First-principles data

Y/Al co-doped SrTiO₃ perovskite (6 Y replacing Sr and 6 Al replacing Ti per 8 f.u.), single quasirandom supercell, fully relaxed at zero pressure, Pm phase, pseudocubic lattice parameters a ≤ b ≤ c by r2SCAN+rVV10 (remark: not checked against measurements) → lattice constant a 3.730 Å, b 3.743 Å, length of lattice vector c 3.763 Å, V_f.u. 52.53 Å^3, mean octahedron–anion–octahedron bond angle 155.7 degrees, largest departure of a unit-cell angle from 90° 0.8 degrees
AlCTi₂ MAX phase by DFT-PBEsol → lattice constant a 3.0374 Å, length of lattice vector c 13.6355 Å [measured: a = 3.06, c = 13.62 Å (H phase, Cr2AlC type)]
TaNi2Te2 in Pnma, axes b < a < c by DFT (r2SCAN) (remark: without dispersion, so weakly bound layers or chains may lie too far apart) → lattice constant a 6.442 Å, b 3.573 Å, length of lattice vector c 18.037 Å [measured: a = 6.488, b = 3.566, c = 17.014 Å (diffraction, on the paper's own axes)]
L12 NbZn₃ by RPBE → lattice constant a 3.975 Å [measured: a = 3.932 Å (Cu3Au type)]
polar orthorhombic (Pca21) ZrO₂ with Sc on 12.5% of the cation sites and compensating vacancies on 3.12% of the O sites, fully relaxed Zr₂₈Sc₄O₆₂ supercell, one special quasi-random structure by DFT (r2SCAN) (remark: not checked against measurements; the polar phase is strongly distorted) → a 5.251 Å, lattice parameter b 5.074 Å, unit-cell dimension along the c axis 5.114 Å
hexagonal close-packed elemental ruthenium by RPBE → lattice constant a 2.734 Å, length of lattice vector c 4.312 Å [measured: a = 2.704, c = 4.282 Å (hcp, 298 K)]
BaIn in Cmcm, unit cell chosen so that c < a < b by DFT (r2SCAN) → lattice constant a 8.246 Å, b 12.694 Å, length of lattice vector c 5.580 Å
a (100) superlattice of rutile TiO2 and GeO2, 1 and 3 cation planes in turn, stress-free, space group P2/m, the ideal rutile cell's axes by DFT-PBEsol (remark: not checked against measurements) → lattice constant a 4.481 Å, b 4.480 Å, length of lattice vector c 2.887 Å, V_f.u. 28.98 Å^3, largest departure of a unit-cell angle from 90° 0.1 degrees
layered hexagonal (held flat) ZnO with uncompensated vacancies on 2.08% of the O sites, Zn₄₈O₄₇ cell at its equilibrium lattice parameters by DFT-PBEsol (remark: not checked against measurements) → a 3.398 Å, unit-cell dimension along the c axis 4.491 Å
wurtzite Al₀.₆₇Sc₀.₃₃N doped with Hf (12.5% of cation sites), charge-compensated by cation vacancies (4.17% of cation sites), fully relaxed Al₂₄Sc₁₆Hf₆N₄₈ supercell, one special quasi-random structure by r2SCAN+rVV10 (remark: not checked against measurements) → a 3.386 Å, unit-cell dimension along the c axis 4.786 Å
Zn and Ti co-doped wurtzite AlN (8.33% and 8.33% of cation sites, respectively), (0001) thin film under +1% biaxial strain, one quasirandom Al₄₀Zn₄Ti₄N₄₈ supercell by DFT (r2SCAN) (remark: not checked against measurements) → a 3.173 Å, unit-cell dimension along the c axis 4.961 Å
defective CaTiO₃ (perovskite, 8 f.u. cell, 1 Ca vacancy + 1 O vacancy), lowest in energy of the configurations tested, no applied stress, space group Pm, referred to pseudocubic axes a ≤ b ≤ c by DFT (LDA) (remark: not checked against measurements; functionals give different space groups) → lattice constant a 3.750 Å, b 3.772 Å, length of lattice vector c 3.789 Å, V_f.u. 53.59 Å^3, mean octahedron–anion–octahedron bond angle 154.0 degrees, largest departure of a unit-cell angle from 90° 1.2 degrees
rutile TiO2 with 1 Ge for Ti in 8 formula units, (101) film clamped to the lattice of SnO2, space group P1, the ideal rutile cell's axes by DFT-PBEsol (remark: not checked against measurements) → lattice constant a 4.772 Å, b 4.769 Å, length of lattice vector c 2.912 Å, V_f.u. 33.07 Å^3, largest departure of a unit-cell angle from 90° 3.8 degrees
CGaY₃ in Pm3̄m by DFT (r2SCAN) → lattice constant a 4.855 Å
planar-constrained hexagonal h-AlN with 8.33% of the cations replaced by Cr, fully relaxed Al₄₄Cr₄N₄₈ supercell, one special quasi-random structure by DFT (LDA) (remark: not checked against measurements) → a 3.292 Å, unit-cell dimension along the c axis 4.086 Å
CsCl-type CaTl by RPBE → lattice constant a 3.972 Å [measured: a = 3.85 Å (CsCl type)]